Calculated properties

LiAgAl2S4 (I-4) | PBEsol | orientationally averaged effective hole mass (harmonic average): 1.591 m₀ | Voigt–Reuss–Hill shear modulus: 21.99 GPa | isotropic Young's modulus in the Voigt–Reuss–Hill (VRH) scheme: 58.67 GPa | elastic stiffness constant C11: 78.93 GPa | elastic stiffness constant C12: 46.53 GPa
BaAgZn2Ga (Imm2), at 1 GPa | r2SCAN+SOC | volume per atom: 22.2 Å^3/atom
NaCl-type SrO, uniaxially strained by -2.4% along [111] | PBEsol (remark: without LO-TO splitting) | top zone-centre optical mode: 214 cm^-1 [measured: unstrained SrO (Fm-3m): highest zone-centre phonon = 224 cm⁻¹]
Ca2Zn3Al (Cm) | r²SCAN | ΔEf: -0.33 eV per atom
BeZnCd4Se6 (Cm) | HSE06 | ΔEf: -0.80 eV per atom
Ag2MnSiS3Se (Cm) | HSE06 | total magnetic moment per atom: 0.62 Bohr magnetons per atom
In2PbF4 (I4/mmm) | LDA | orientationally averaged effective hole mass (harmonic average): 1.766 m₀ | Voigt–Reuss–Hill shear modulus: 18.68 GPa | isotropic Young's modulus in the Voigt–Reuss–Hill (VRH) scheme: 48.60 GPa | elastic stiffness constant C11: 63.52 GPa | elastic stiffness constant C12: 41.42 GPa
Rb3TeF (Pm-3m), +1% biaxial strain parallel to (001) | HSE06 | theoretical smallest direct gap: 2.881 eV | strain energy Es: 0.878 meV/atom | average in-plane stress (tensile positive): 0.402 GPa
AgCdIrH6 (F-43m) | N12 (remark: without LO-TO splitting) | top zone-centre optical mode: 2066 cm^-1
Ca2OTe (P4/nmm) | SCAN | effective mass of electrons: 0.36 m₀
Sr4BeCdP2As2 (Pm) | r²SCAN | theoretical smallest direct gap: 0.857 eV
MoSSe (P3m1) | HSE06+D3(BJ) | theoretical smallest direct gap: 1.518 eV
SnGeSi6 (Pmm2), external pressure of 4 GPa | GFN1-xTB (tight binding) | frequency of the lowest Γ-point optical mode (negative values denote imaginary frequencies): 18.29 cm^-1
CuAg2Pd (I4/mmm) | LDA | DOS within ~0.2 eV of EF: 0.295 states/eV per atom
MgP (P-6m2) | optB86b-vdW | DOS within ~0.2 eV of EF: 0.265 states/eV per atom
Sn2SiSe6 (R-3) | rVV10 | theoretical VBM–CBM gap: 0.23 eV
KGeH3 (P21/m) | SG4 | θD from elastic constants: 241.2 K
YSc2In2N5 (Imm2) | HSE06 | theoretical smallest direct gap: 2.387 eV
Mg5CdZn4Sn2 (I4/mmm), +2.4% biaxial strain in the (001) plane | vdW-DF-cx | theoretical VBM–CBM gap: 0.00 eV
In2Al3P2Sb3 (R3m) | PBEsol (remark: without LO-TO splitting) | top zone-centre optical mode: 423 cm^-1
In2Al2NP3 (Pmm2), -3% uniaxial strain along [010] | HSE06 | frequency of the lowest Γ-point optical mode (negative values denote imaginary frequencies): 67.39 cm^-1
Nb3Sb (Pm-3n) | LDA | ΔEf: -0.35 eV per atom
NaSi (P3m1) | vdW-DF | ΔEf: 0.01 eV per atom
Be3ZnSe4 (P-43m), under biaxial strain of +1.5% in the (110) plane, other dimensions fixed | r2SCAN+D4 | strain energy Es: 4.771 meV/atom | average in-plane stress (tensile positive): 2.683 GPa
Zr3V3Au2 (R32) | r²SCAN | DOS within ~0.4 eV of EF: 0.926 states/eV per atom | ω_max(Γ) of the simulation cell: 299.8 cm^-1 | alloy formation enthalpy from the Pm-3n parent compounds V3Au and Zr3Au: 60.05 meV/atom
K2HfH6 (P-62m) | PET-OMat-S+D3(BJ) (machine-learned potential) | volume per atom: 12.2 Å^3/atom
Ba2Sc2O5 (P4/mmm) | CHGNet 0.3.0 (machine-learned potential) | volume per atom: 16.2 Å^3/atom
TaMoPt6 (P-6m2) | SevenNet-0 (machine-learned potential) | Voigt–Reuss–Hill shear modulus: 45.72 GPa | isotropic Young's modulus in the Voigt–Reuss–Hill (VRH) scheme: 129.0 GPa | elastic stiffness constant C11: 295.1 GPa | elastic stiffness constant C12: 209.1 GPa | elastic stiffness constant C13: 208.7 GPa | elastic stiffness constant C33: 318.3 GPa
K4Se3S (P3m1) | PBE0 | bulk modulus K: 15 GPa
Sb2Se2ICl (C2/m) | HSE06+D3(BJ) | orientationally averaged effective hole mass (harmonic average): 0.373 m₀ | alloy formation enthalpy from the R-3m parent compounds SbSeCl and SbSeI: 0.145 meV/atom
γ′-TiNi3 | BEEF-vdW | theoretical VBM–CBM gap: 0.00 eV
ilmenite-type CuVO3 (R-3) | PBE0 | theoretical VBM–CBM gap: 2.44 eV